Simulation summary

* orthorhombic NiGe (space group Pnma): r2SCAN-L volume per atom 13.6 A^3/atom; vs expt.: volume = 13.40 Å³/atom (diffraction)